DFT results

compound & symmetry & system & observed & functional & remark & result \\
\hline
Ni4GeSi3 & Pm & - & - & DFT (PBEsol) & - & electronic density of states near the Fermi level (within about 0.2 eV) 0.274 states/eV per atom \\
NbP & No. 109 & - & C44 = 109 GPa (tetragonal non-centrosymmetric, single crystal, 77 K, ultrasound pulse-echo) & SevenNet-0 (machine-learned potential) & - & elastic constant C$_{44}$ 62.34 GPa; Poisson's ratio (Hill) 0.330; polycrystalline longitudinal sound velocity 6.532 km s⁻¹; shear sound speed (polycrystalline) 3.288 km s⁻¹; Debye characteristic temperature from elastic data 433.9 K \\
cubic perovskite LiNbO$_3$ & - & - & - & BLYP & doubtful: the differences between the cells may be largely numerical noise or rounding & direction-averaged hole mass m$_h$ (harmonic mean) 1.642 m_e \\
Na$_2$S & No. 194 & at 8 GPa & Na2S (Fm-3m) at ambient pressure: volume = 23.39 Å³/atom (diffraction) & DFT (PBE) & - & cell volume per atom 17.1 Å3/atom \\
Ba2Zr6BCl17 & I4/m & -1.2% biaxial strain in the (110) plane & - & DFT (PBEsol) & - & CBM effective mass 1.94 m_e \\
Fe$_6$AlSbN$_2$ & No. 225 & - & - & PET-OMat-S (machine-learned potential) & without LO-TO splitting & highest-frequency Γ mode without LO–TO splitting 660 1/cm \\
Sb$_2$O$_3$ & No. 56 & +3% biaxial strain in the (001) plane & unstrained Sb2O3 (Pccn): volume = 16.50 Å³/atom (diffraction) & MACE-MPA-0 (machine-learned potential) & - & cell volume per atom 20.0 Å3/atom \\
ordered Si$_{0.625}$Ge$_{0.375}$ & No. 215 & -2.25% uniaxial strain along [110] & - & Tersoff (force field) & - & lowest ω$_{opt}$(Γ) (< 0 if imaginary) 174.7 1/cm \\
MoNbCN & Pm & - & - & DFT (PBE) & - & cell volume per atom 10.8 Å3/atom \\
Sc2AlN3 & C2/m & - & - & PET-OMAD-S (machine-learned potential) & without LO-TO splitting & highest-frequency Γ mode without LO–TO splitting 669 1/cm \\
ordered ZnS$_{0.5}$Se$_{0.5}$ & No. 156 & - & - & SevenNet-0 (machine-learned potential) & - & cell volume per atom 21.9 Å3/atom \\
LuAl3N4 & P3m1 & - & - & DFT (PBE) & - & calculated band gap 2.81 eV \\
Rb$_4$TiSe$_4$ & No. 215 & - & - & DFT-LDA & - & cell volume per atom 33.4 Å3/atom \\
Ge$_3$Zr$_2$TiO$_9$ & No. 38 & - & - & SevenNet-0 (machine-learned potential) & - & cell volume per atom 13.9 Å3/atom \\
BAlN2 & P3m1 & - & - & GW (G0W0 from PBE) & - & calculated band gap 5.57 eV \\
ordered Cu$_2$Sn$_{0.5}$Si$_{0.5}$O$_4$ & No. 10 & +3% biaxial strain in the (001) plane & - & DFT (PBE) & - & cell parameter a 5.336 Å; cell length b 3.022 Å; c-axis length 9.705 Å; ρ$_{calc}$ 5.651 g/cm^3; average nearest-neighbor distance 1.903 Å; d$_{min}$(Sn–first shell) 2.064 Å \\
Sr$_2$TiSnO$_6$ & No. 124 & - & - & DFT (PBEsol) & - & ρ$_{calc}$ 5.821 g/cm^3; average nearest-neighbor distance 2.095 Å; cell parameter a 5.569 Å; c-axis length 8.054 Å \\
rhombohedral GeSe & No. 160 & - & GeSe (Pnma): band gap = 1.2 eV (optical) & GW (G0W0 from PBE) & - & calculated band gap 0.59 eV \\
YAl$_4$BN$_6$ & No. 156 & - & - & hybrid DFT (HSE06) & - & calculated min. direct gap 3.080 eV \\
CoAgGe2 & Pmn21 & at 1.5 GPa & - & DFT (PBEsol) & - & electronic density of states near the Fermi level (within about 0.2 eV) 0.393 states/eV per atom \\
ordered In$_{0.5}$Ga$_{0.5}$Se & No. 187 & +0.8% biaxial strain in the (0001) plane & - & PET-OMAD-S+D3(BJ) (machine-learned potential) & - & cell volume per atom 25.4 Å3/atom \\
Si$_4$C$_3$Ge & No. 38 & - & - & SCAN & - & cell volume per atom 12.6 Å3/atom \\
Co$_4$Ga$_2$O$_7$ & No. 194 & - & - & PBE+U & - & enthalpy of formation -1.63 eV atom⁻¹ \\
HfNb$_3$N$_4$ & No. 221 & - & - & MACE-MPA-0 (machine-learned potential) & - & B$_0$ 311 GPa \\
ordered InP$_{0.5}$Sb$_{0.5}$ & No. 115 & - & - & DFT-LDA & - & B$_0$ 56 GPa \\
Zr$_2$GeO$_6$ & No. 71 & - & - & rigid-ion Morse (force field) & without LO-TO splitting & highest-frequency Γ mode without LO–TO splitting 886 1/cm \\
orthorhombic MgSiN$_2$ & - & - & - & PBE+D3(BJ) & - & cell volume per atom 10.6 Å3/atom \\
MgSn$_7$O$_8$ & No. 160 & - & - & DFT (PBEsol) & doubtful: the gap is so narrow that the bands may be inverted & direction-averaged hole mass m$_h$ (harmonic mean) 3.996 m_e \\
WPbO$_4$ & No. 52 & - & - & MACE-MPA-0 (machine-learned potential) & - & shear modulus (VRH average) 29.79 GPa; Hill Young's modulus E$_H$ 76.26 GPa; highest zone-center phonon frequency of the computed cell 930.3 1/cm; Poisson's ratio (Hill) 0.280; polycrystalline longitudinal sound velocity 3.404 km s⁻¹; shear sound speed (polycrystalline) 1.881 km s⁻¹ \\
LaFeS$_3$ & No. 221 & - & - & DFT (PBEsol) & - & cell volume per atom 18.3 Å3/atom \\
Sr$_2$RuNbO$_6$ & No. 123 & - & - & MACE-MPA-0 (machine-learned potential) & - & B$_0$ 153 GPa \\
MnFeNi4Pd2 & P-4m2 & - & - & RPBE & - & electronic density of states near the Fermi level (within about 0.2 eV) 0.694 states/eV per atom; spin polarisation near the Fermi level -47.80 %; maximum atom-resolved spin moment 3.640 Bohr magnetons \\